Simulation summary

Formula & Symmetry & Case & measured & Theory & Remark & Result \\
\hline
carborundum (SiC) & Pnnm, orthorhombic & - & SiC (24-layer polytype, R3m): volume 10.37 Å³/atom (diffraction) & r²SCAN & - & atomic volume 10.9 A^3/atom \\
ordered PbSe0.5Te0.5 & Pmm2, orthorhombic & [010] axis strained uniaxially by +1.6% & - & GFN1-xTB (tight binding) & - & atomic volume 29.3 A^3/atom \\
Cd5ZnS3Se3 & R3, rhombohedral & - & - & r2SCAN+rVV10+SOC & - & E_form -0.78 eV atom⁻¹ \\
CaPd2PAs & I4mm, tetragonal & - & - & rev-vdW-DF2 & - & calculated E_gap 0.00 eV \\
Cd3Sn2Te5 & C2/m & - & - & LDA & - & atomic volume 27.9 A^3/atom \\
ordered Ag2S0.5Se0.5 & P4mm, tetragonal & - & - & HSE06 & - & atomic volume 25.8 A^3/atom \\
Sc2Au2CdCu & I4/mmm, tetragonal & - & - & PET-MAD-S 1.6 (machine-learned potential) & without LO-TO splitting & maximum zone-center phonon frequency (no LO-TO splitting) 250 cm-1 \\
MgMnSn & P4/nmm, tetragonal & - & - & PBEsol & - & v_L (polycrystal) 4.136 km s⁻¹; shear sound speed (polycrystalline) 2.184 km s⁻¹; Debye temperature from elastic wave velocities 270.2 K \\